Computed values

We ran PBEsol on rock-salt LaN (space group Fm-3m) (+2% biaxial strain in the (001) plane) and found that its energy relative to the unstrained cell is 9.242 meV/atom and its mean in-plane stress, positive in tension is 4.313 GPa.

When In2BSbAs2 (space group Imm2) (-0.75% biaxial strain in the (001) plane) is calculated with GLLB-SC, the theoretical band gap is 0.34 eV.

When CoMn7 (space group #65) is calculated with MACE-MPA-0 (machine-learned potential), the bulk modulus is 88 GPa.

When SiO2 (space group #180) (pressure: 5 GPa) is calculated with LDA, the volume is 12.9 Å³ per atom. In the lab, SiO2 (P6222) at ambient pressure shows a volume of 13.23 Å³/atom (diffraction).

When A15 V3Si (space group #223) is calculated with PBE (remark: doubtful: the average over energy may be far from the value at the Fermi level itself, and can even change the other way), the density of states within about 0.2 eV of the Fermi level is 1.517 states/eV per atom.

We ran PET-MAD-S 1.6 (machine-learned potential) on 24R-SiC (space group #160) and found that its volume is 10.3 Å³ per atom. In the lab, it shows a volume of 10.37 Å³/atom (24-layer polytype, diffraction).

We ran HSE06@PBE on LuYO3 (space group #167) and found that its theoretical band gap is 5.38 eV.

When SnGeSi6 (space group Amm2) is calculated with GFN1-xTB (tight binding), the volume is 23.3 Å³ per atom.

We ran PBE on Pd2SrAs2 (space group #129) and found that its volume is 20.5 Å³ per atom.

We ran LDA on NbTaV4Ti2Si8 (space group #38) (-2.4% [100] uniaxial strain) and found that its theoretical band gap is 0.00 eV.

When SiSn (space group #186) is calculated with GW (G0W0@PBE), the theoretical smallest direct gap is 0.613 eV.

When GaInSb2 (space group #156) is calculated with PBE (remark: without LO-TO splitting), the highest zone-center phonon is 209 cm⁻¹.